Simulation summary

With DFT (PBEsol), we obtain for scheelite-type silver(I) perrhenate a theoretical minimum direct energy gap of 1.866 eV. With GW (G0W0@PBE), we obtain for TaNbO5 (#6) (-1% uniaxial strain along [100]) a theoretical minimum direct energy gap of 3.661 eV. With PBE+D3(BJ), we obtain for zinc germanium dinitride (#187) (at 1 GPa) a cell volume per atom of 12.5 Å³/atom. As measured, ZnGeN2 (Pna21) at ambient pressure has a volume of 11.40 Å³/atom (diffraction). Calculations on K2TiMoO6 (#123) (at 15 GPa) with r2SCAN meta-GGA yield a cell volume per atom of 11.2 Å³/atom. Calculations on InGaAsSb (#160) (+2.4% biaxial strain in the (0001) plane) with r2SCAN meta-GGA yield an electronic density of states near the Fermi level (within about 0.2 eV) of 0.084 states/eV per atom. Calculations on Ba2ZrNbO6 (P4/mmm) with SevenNet-l3i5 (machine-learned potential) yield a Voigt–Reuss–Hill shear modulus of 76.30 GPa, a Hill-averaged Young's modulus of 195.8 GPa, an elastic constant C11 of 284.2 GPa, an elastic constant C12 of 86.28 GPa, an elastic constant C13 of 84.12 GPa and an elastic constant C33 of 276.7 GPa. With EAM (force field), we obtain for CoPd (R-3m) (+1.5% biaxial strain in the (10-10) plane) a cell volume per atom of 13.4 Å³/atom. Calculations on a sheet of NiCl2 (+2.4% biaxial strain in its plane) with r2SCAN meta-GGA yield a theoretical band-gap energy of 2.42 eV. Calculations on ε-iron monosilicide (#198) with DFT (PBE) (remark: doubtful: it includes the strain energy of another functional's geometry) yield an enthalpy of formation of -0.50 eV per atom. Experiment gives it a formation enthalpy of -80.33 kJ/mol (298 K). With r²SCAN+D3(BJ), we obtain for ordered WS1.5Se0.5 (#187) (P-6m2 order with 20% unlike pairs) a mass per unit volume of 8.086 g/cm³, a mean nearest-neighbor separation of 2.427 angstrom, a unit-cell parameter a of 3.200 angstrom and a lattice parameter c of 25.14 angstrom. With DFT (PBEsol), we obtain for CdHgSSe (#160) (-1% biaxial strain in the (0001) plane) a theoretical band-gap energy of 0.00 eV. With DFT (PBE), we obtain for RuNiSi (F-43m) a mass per unit volume of 7.442 g/cm³, a mean nearest-neighbor separation of 2.388 angstrom, a unit-cell parameter a of 5.514 angstrom and a mean bond length between the Ru site and its 4 nearest neighbours of 2.388 angstrom.